compound  space group  case  functional  remark  result  lab value
K₂SnBr₆ (potassium tin bromide)  Pnnm  -  r2SCAN+rVV10  -  magnetic moment 0.00 μB/atom  -
NaPbF3  R3c  -  DFT-r2SCAN  -  share of Pb s in the valence edge 32 %  -
Mn₂Ir₂Al intermetallic  R3̄m  -  DFT-r2SCAN  -  calculated band gap 0.00 eV  -
Zr₃Cu₄Si₄ (zirconium copper silicide)  Immm  -  DFT-PBE  -  volume 15.1 Å³/atom  -
Li₈SnSi (lithium tin silicide)  P4/m  -  the RPA on formation and cohesion (on r2SCAN's orbitals)  from white Sn  formation energy by the RPA -0.31 eV per atom  -
PI₄Cl₃  P2₁/m  -  r2SCAN+D4  -  volume 44.2 Å³/atom  -
Li₃V₂B₆ (lithium vanadium boride)  P6̄m2  -  DFT-r2SCAN  -  formation energy -0.52 eV/atom  -
CsBaICl₂  Pnma  -  DFT-PBE  -  volume 42.3 Å³/atom  -
AuSbTe  C2/c  -  DFT-HSE06  -  calculated band gap 0.43 eV  -
Sr₄IrO₇ (strontium iridium oxide)  P4̄2₁m  -  DFT-r2SCAN  -  formation energy -1.96 eV/atom  -
KMg(CO₃)(HCO₃)·H₂O  P1  -  DFT-r2SCAN  -  magnetic moment 0.00 μB/atom  -
BaSrF₄ (barium strontium fluoride)  P2₁/m  -  a learned potential, which relaxed it where DFT didn't  -  volume, as a learned potential alone relaxes it 16.05 Å³ per atom; formation energy, as a learned potential alone relaxes it -4.188 eV per atom; energy above rivals, as a learned potential alone relaxes it 44 meV per atom  -
Mn₂CoH₇ (manganese cobalt hydride)  Imm2  -  DFT-r2SCAN  -  magnetic moment 0.00 μB/atom  -
Tl2AgMoF6  Fm-3m  -  r2SCAN+U  -  density 6.94 g/cm³; energy above competing phases 62 meV/atom  -
GdMnBr (gadolinium manganese bromide)  P3̄m1  -  DFT-PBE  -  formation energy -0.87 eV/atom  -
Rh₅Be₄Ge (rhodium beryllium germanide)  P4/nmm  -  DFT-r2SCAN  -  calculated band gap 0.00 eV  -
CuVF₆ (copper vanadium fluoride)  P2₁/c  -  r2SCAN+U+rVV10  -  magnetic moment 0.00 μB/atom  -
UHTe  P4/nmm  -  DFT-r2SCAN  -  formation energy -0.93 eV/atom  -
Rb₂Co₂O₅ (rubidium cobalt oxide)  R32  -  DFT-r2SCAN  -  calculated band gap 1.23 eV  -
La₃O₂NBr₂  P3m1  -  r2SCAN+rVV10  -  volume 22.6 Å³/atom  -
Na₃LuSb₂ (sodium lutetium antimonide)  Pn3̄m  -  DFT-r2SCAN  -  formation energy -0.67 eV/atom  -
CaPb₂Br₆ (calcium lead bromide)  R3̄m  -  r2SCAN+rVV10  -  formation energy -1.44 eV/atom  -
NaMg₂InTe₄ (sodium magnesium indium telluride)  I4̄2m  -  r2SCAN+rVV10  -  calculated band gap 2.35 eV  -
BOCl  Pca21  no spin  r2SCAN+rVV10  -  volume 12.5 Å³/atom  -
BaZrN₂ (barium zirconium nitride)  P4/nmm  -  DFT-PBE  -  formation energy -1.29 eV/atom  -
YMg₂Si (yttrium magnesium silicide)  Cmcm  -  DFT-PBE  -  volume 22.2 Å³/atom  -
Ca₂Al₂(B₂O₅)(BO₃)₂  P1̄  start: r²SCAN  GW (G₀W₀@r2SCAN)  -  calculated band gap 8.70 eV  -
Y₃Co₈Sn₄ intermetallic  P6₃mc  -  DFT-r2SCAN  -  volume 17.1 Å³/atom  -
CsH  I4/m  -  DFT-r2SCAN  -  volume 39.2 Å³/atom  CsH (Fm-3m): volume = 32.40 Å³/atom (diffraction)
MnFePt2  I4/mmm  -  r2SCAN+rVV10  -  volume 14.1 Å³/atom  -
CdBr₂ (cadmium bromide)  R3̄m  -  HSE06+D3  -  calculated band gap 1.61 eV  -
Hg₂SnS₄ (mercury tin sulfide)  I4̄  -  DFT-HSE06  -  calculated band gap 1.68 eV  -